Computed values

When La$_4$P$_2$Te$_3$ (space group P-6m2) is calculated with GGA-PBE, the V/N is 35.7 Å³/atom.
When h-magnesium oxide (uniaxially strained by +0.75% along [0001]) is calculated with MACE-MPA-0 (machine-learned potential), the V/N is 11.3 Å³/atom. Experiment gives unstrained MgO (Fm-3m) a volume of 9.35 Å³/atom (300 K, diffraction).
We ran DFT-LDA on Zn$_2$NaGe$_2$ (space group I4/mmm) (uniaxially strained by -1% along [001]) and found that its V/N is 17.8 Å³/atom.
We ran Stillinger-Weber (force field) on Hg$_4$STe$_2$Se (space group Pmm2) and found that its V/N is 29.9 Å³/atom.
When AlGa$_2$ScN$_4$ (space group P-42m) is calculated with GGA-PBE, the V/N is 12.2 Å³/atom.
We ran r²SCAN on Ru$_2$Ba$_3$S$_7$ (space group C2/m) (external pressure of 1 GPa) and found that its V/N is 22.8 Å³/atom.
We ran DFT-LDA on Mn$_2$CsP$_2$ (space group I4/mmm) (+0.8% equibiaxial strain in (001)) and found that its V/N is 20.0 Å³/atom. Measurements on unstrained Mn2CsP2 (I4/mmm) find a volume of 23.87 Å³/atom (diffraction).
When Nb$_3$Ta$_2$N$_5$ (space group C2/m) (external pressure of 4 GPa) is calculated with PET-OMat-S (machine-learned potential), the V/N is 10.8 Å³/atom.
When Li2Al2SiGe3O12 (space group P1) is calculated with GGA-PBE, the V/N is 10.8 Å³/atom.
When sodium bismuthate (space group R3c) (initial symmetry: Cc (No. 9)) is calculated with GGA-PBEsol, the V/N is 13.3 Å³/atom. Measurements on NaBiO3 (R-3) find a volume of 14.30 Å³/atom (diffraction).
We ran GGA-PBEsol on Hf2ZrNbO8 (space group Pmm2) (-2% biaxial strain in the (001) plane) and found that its V/N is 10.4 Å³/atom.
We ran PBE+D3(BJ) on ScBN$_2$ (space group Cm) and found that its V/N is 10.1 Å³/atom.
When Al$_2$NiCo (space group P2/m) (-1.5% equibiaxial strain in (010)) is calculated with GGA-PBEsol, the V/N is 11.9 Å³/atom.
When MnHgS$_2$ (space group Cm) is calculated with PET-OMat-S (machine-learned potential) (remark: doubtful), the V/N is 24.4 Å³/atom.
When TaNb3P4 (space group P1) (Cm order) is calculated with GGA-PBEsol, the V/N is 15.5 Å³/atom.
When CuLiNa$_6$S$_4$ (space group C2/m) is calculated with GGA-PBEsol, the V/N is 22.3 Å³/atom.
When HgNdMgRb (space group F-43m) is calculated with PET-OMat-S (machine-learned potential) (remark: not the ground state), the V/N is 33.4 Å³/atom.
When W$_2$CdZnO$_6$ (space group R32) (-4.5% equibiaxial strain in (0001)) is calculated with GGA-PBEsol, the V/N is 11.2 Å³/atom.
We ran PET-OMAD-S (machine-learned potential) on Co$_2$VTi (space group Pmm2) (+1.2% equibiaxial strain in (001)) and found that its V/N is 12.1 Å³/atom.
When Hg5Sn (space group R32) (+1.5% uniaxial strain along [0001]) is calculated with GGA-PBE, the V/N is 26.8 Å³/atom.
We ran MACE-MPA-0 (machine-learned potential) on Nb$_3$TaC$_4$ (space group Pmmm) (uniaxially strained by -1.5% along [001]) and found that its V/N is 11.3 Å³/atom.
We ran rigid-ion Morse (force field) on Zr2CaBaO6 (space group P4/mmm) (P4/mmm starting geometry (form 1)) and found that its V/N is 14.4 Å³/atom.
We ran SevenNet-0 (machine-learned potential) on ScAl3O6 (space group R32) (R32 order with 38% unlike pairs) and found that its V/N is 9.5 Å³/atom.
When cubic lanthanum aluminate (-1.5% equibiaxial strain in (110)) is calculated with GGA-PBEsol, the V/N is 10.5 Å³/atom. Experimentally, unstrained LaAlO3 (Pm-3m) has a volume of 11.11 Å³/atom (diffraction).
When ScGe$_2$SbTe$_5$ (space group P3m1) (-2% equibiaxial strain in (0001)) is calculated with rev-vdW-DF2, the V/N is 28.4 Å³/atom.
We ran GGA-PBEsol on Al$_3$Ga$_4$ScN$_8$ (space group Pm) (uniaxially strained by -1% along [100]) and found that its V/N is 11.3 Å³/atom.
When SiCO$_4$ (space group Cmmm) (external pressure of 1 GPa) is calculated with PBE+D3(BJ), the V/N is 7.6 Å³/atom.
We ran PET-OMAD-S (machine-learned potential) on δ-SnAu (uniaxially strained by -1% along [1-100]) and found that its V/N is 22.4 Å³/atom. In experiments on unstrained SnAu (P63/mmc), the volume is 22.35 Å³/atom (diffraction).
When CoZrAs (space group P4$_2$/mmc) is calculated with SevenNet-0 (machine-learned potential), the V/N is 17.3 Å³/atom.
When Nb$_2$AlScO$_8$ (space group Cm) is calculated with GGA-PBE, the V/N is 13.0 Å³/atom.
We ran GFN1-xTB (tight binding) on Mo$_2$WS$_4$Se$_2$ (space group P3m1) (uniaxially strained by +1.5% along [1-100]) (remark: doubtful: it relaxed to a cell whose proportions differ from the given one's by over 8%) and found that its V/N is 18.1 Å³/atom.
When TiWO$_4$ (space group Cmmm) (-4.5% equibiaxial strain in (100)) is calculated with GGA-PBE, the V/N is 10.3 Å³/atom.